{"formula": "Ta5Mn4Co", "sg": "No. 123", "xc": "LDA", "density of states within about 0.2 eV of the Fermi level [states/eV per atom]": 0.528, "spin polarisation near the Fermi level [%]": 10.27, "largest spin moment on one atom [μB]": 0.959}
{"formula": "selenium", "sg": "No. 4", "experimental value": "Se (phase not stated): bulk modulus = 9.1 GPa (298 K, isothermal)", "xc": "PET-OMAD-S+D3(BJ) (machine-learned potential)", "remark": "doubtful", "bulk modulus [GPa]": 32}
{"formula": "TaRuCoAl", "sg": "No. 47", "xc": "r²SCAN", "net moment [μB per atom]": 0.25}
{"formula": "LaBi", "sg": "P4/mmm", "experimental value": "LaBi (NaCl type, Fm-3m): band gap = 0 eV (a metal, no gap)", "xc": "HSE06", "computed band gap [eV]": 0.00}
{"formula": "Mn2Fe3Al4", "sg": "No. 164", "case": "external pressure of 12 GPa", "xc": "PBEsol", "density of states within about 0.2 eV of the Fermi level [states/eV per atom]": 0.840, "spin polarisation near the Fermi level [%]": -23.72, "largest spin moment on one atom [μB]": 1.525}
{"formula": "silver cyanide", "sg": "No. 183", "experimental value": "AgCN (R3m): formation enthalpy = 146 kJ/mol (298 K, tabulated standard enthalpy)", "xc": "PBEsol+D3(BJ)", "remark": "doubtful: it relaxed to a cell whose proportions differ from the given one's by over 8%", "energy of formation [eV per atom]": 0.61}
{"formula": "ordered Cd0.6Mg0.4Te", "sg": "No. 160", "case": "+2.4% biaxial strain parallel to (0001), zero out-of-plane strain", "xc": "r²SCAN", "mean electron mass [electron masses]": 0.13}
{"formula": "Pb3Zn3S2Se4", "sg": "No. 164", "xc": "SevenNet-l3i5 (machine-learned potential)", "energy of formation [eV per atom]": -0.44}
{"formula": "SrBa3Ti4O12", "sg": "Amm2", "xc": "HSE12", "computed band gap [eV]": 3.75}
{"formula": "BaRuPtO6", "sg": "No. 163", "xc": "r²SCAN", "volume [Å³ per atom]": 15.1}
{"formula": "CuCrTe2", "sg": "R-3m", "xc": "WC", "net moment [μB per atom]": 0.75}
{"formula": "ordered Ba1.5Ca0.5Ag2SeTeF2", "sg": "No. 107", "xc": "SCAN+rVV10", "energy of formation [eV per atom]": -2.19}
{"formula": "Ti3Mo2Al", "sg": "No. 123", "case": "external pressure of 8 GPa", "xc": "MACE-MPA-0 (machine-learned potential)", "volume [Å³ per atom]": 15.3}
{"formula": "C7H5IO2", "sg": "No. 4", "xc": "MS-PBEl", "remark": "doubtful", "hole mass (harmonic mean over directions) [m_e]": 2.432}
{"formula": "barium hexafluorostannate", "sg": "No. 225", "case": "+1.6% biaxial strain parallel to (111), zero out-of-plane strain", "xc": "r²SCAN", "energy relative to the unstrained cell [meV/atom]": 2.138, "mean in-plane stress, positive in tension [GPa]": 1.349}
{"formula": "ζ-MnZn13", "xc": "vdW-DF-cx", "net moment [μB per atom]": 0.08}